VMnNi2Sb2 (No. 160)
functional: r²SCAN
volume: 16.9 Å³ per atom

UMoB4 (Cmmm)
functional: r²SCAN
volume: 10.6 Å³ per atom

K2AuBi (No. 63)
functional: r2SCAN+rVV10
volume: 34.3 Å³ per atom

Pt2Si (No. 225)
functional: r²SCAN
volume: 15.4 Å³ per atom
experiment: Pt2Si (I4/mmm): volume = 15.49 Å³/atom (diffraction)

CaZn2P2 (No. 164)
functional: r²SCAN
volume: 19.0 Å³ per atom
experiment: volume = 19.31 Å³/atom (diffraction)

KMnF4 (No. 14)
functional: r2SCAN+U
volume: 14.8 Å³ per atom

RbZr2S4 (No. 11), non-spin-polarized
functional: r2SCAN+rVV10
volume: 26.6 Å³ per atom

K4O3 (No. 127)
functional: GGA-PBE
volume: 21.3 Å³ per atom

Eu2ZnN2 (No. 139)
functional: r²SCAN
volume: 16.8 Å³ per atom

BaTa2O6 (No. 162)
functional: r²SCAN
volume: 15.7 Å³ per atom

Cs4Mn3V4O15 (No. 146)
functional: r2SCAN+U
volume: 19.7 Å³ per atom

FeMoI5 (No. 67)
functional: r²SCAN
volume: 41.6 Å³ per atom